{"compound": "ZnAsS", "space_group": "Pnma", "system": "(010) surface, 3.7 Å thick film", "method": "DFT (LDA)", "remark": "doubtful: it includes the strain energy of another functional's geometry", "surface energy σ [J m-2]": 0.5}
{"compound": "NaAlSi", "space_group": "P4/nmm", "system": "Ga dopant on an Al site (Ga_Al), 1 in every 8 substituted", "method": "DFT-r2SCAN", "DOS within ~0.4 eV of E_F [states/eV per atom]": 0.124}
{"compound": "wurtzite CdSe", "space_group": "P6₃mc", "system": "(10-10) surface, 11.4 Å thick film", "method": "WC", "remark": "doubtful: it includes the strain energy of another functional's geometry", "surface energy σ [J m-2]": 0.4}
{"compound": "In₆Al", "space_group": "C2/m", "method": "PET-MAD-S 1.6 (machine-learned potential)", "V/N [Å³ per atom]": 25}
{"compound": "HfZrTiN₃", "space_group": "P3m1", "system": "(11-20) surface, 9.4 Å thick film", "method": "optB88-vdW", "computed energy band gap [eV]": 0.0}
{"compound": "Mg₅ZnO₆", "space_group": "C2/m", "system": "(100) surface, 19.0 Å thick film", "method": "DFT-PBEsol", "electron affinity (EA) [eV]": 1.8}
{"compound": "Mo2AsP", "space_group": "Pmn21", "system": "(100) surface, 6.6 Å film", "method": "DFT-PBE", "computed energy band gap [eV]": 0.0}
{"compound": "rutile VO2", "space_group": "P42/mnm", "system": "(100) surface, 11.3 Å film", "method": "DFT-HSE06", "maximum local spin moment [Bohr magnetons]": 1.069}
{"compound": "TaMoCo₃Ni₃", "space_group": "Amm2", "method": "DFT-PBEsol", "length of lattice vector a [Å]": 4.093, "unit-cell parameter b [Å]": 5.079, "unit-cell edge length c [Å]": 8.803}
{"compound": "CoCu₅S₈", "space_group": "R-3m", "method": "DFT-PBEsol", "V/N [Å³ per atom]": 16}
{"compound": "rutile MgF₂", "measured": "volume = 10.73 Å³/atom (diffraction)", "method": "DFT-PBE", "V/N [Å³ per atom]": 11}
{"compound": "WRh₃", "space_group": "P6₃/mmc", "system": "(0001) surface, 8.8 Å thick film", "method": "PET-OMAD-S (machine-learned potential)", "surface energy σ [J m-2]": 2.4}
{"compound": "NaSc₂AgO₄", "space_group": "C2/m", "method": "DFT-PBEsol", "harmonic mean of the directional hole effective masses [m_0]": 1.813, "modulus of rigidity (Hill average) [GPa]": 39.74, "Young's modulus (Voigt–Reuss–Hill average) [GPa]": 105.5}
{"compound": "PbZnTe₂", "space_group": "P6₃mc", "method": "PET-OMat-S+D3(BJ) (machine-learned potential)", "modulus of rigidity (Hill average) [GPa]": 10.16, "Young's modulus (Voigt–Reuss–Hill average) [GPa]": 26.77, "stiffness matrix element C11 [GPa]": 52.89, "stiffness matrix element C12 [GPa]": 21.65, "stiffness matrix element C13 [GPa]": 12.26, "stiffness matrix element C33 [GPa]": 31.58}
{"compound": "NaSrIn₃P₄", "space_group": "P-43m", "system": "neutral In on the Na site (In_Na), 36-atom simulation cell", "method": "DFT-r2SCAN", "computed largest energy gap near the Fermi level [eV]": 0.453, "computed occupied-unoccupied gap [eV]": 0.000}
{"compound": "Al3P2As", "space_group": "P1", "system": "neutral P vacancy (site 4 of 4), 24-atom cell, from the pure elements", "method": "WC", "remark": "doubtful: it includes the strain energy of another functional's geometry", "formation enthalpy [eV]": 4.1}